First-principles data

- SiMoO5 (space group Amm2): PBE atomic volume 11.6 Å³/atom
- alpha-cristobalite germanium dioxide: LDA atomic volume 13.6 Å³/atom [observed: GeO2 (P42/mnm): volume 9.22 Å³/atom (diffraction)]
- ordered Ba$_{0.5}$Sr$_{0.5}$HfO$_3$ (space group Amm2, no. 38): SevenNet-0+D3(BJ) (machine-learned potential) atomic volume 14.3 Å³/atom
- ordered Cd$_{0.5}$Hg$_{0.5}$I$_2$ (space group P$\bar{4}$m2, no. 115): vdW-DF atomic volume 46.6 Å³/atom
- PtS2 (space group P-3m1), +1% biaxial strain in the (0001) plane: MACE-MPA-0+D3(BJ) (machine-learned potential) atomic volume 18.3 Å³/atom [observed: unstrained PtS2 (P-3m1): volume 18.26 Å³/atom (diffraction)]
- CdZnSn (space group P-6m2), at 8 GPa: PBEsol atomic volume 19.2 Å³/atom
- SnSi5 (space group Imm2), at 1 GPa: PBEsol atomic volume 21.8 Å³/atom
- ordered Hg$_{0.5}$Zn$_{0.5}$S (space group Cm, no. 8), uniaxial strain ε = +3% along [010]: r2SCAN atomic volume 22.9 Å³/atom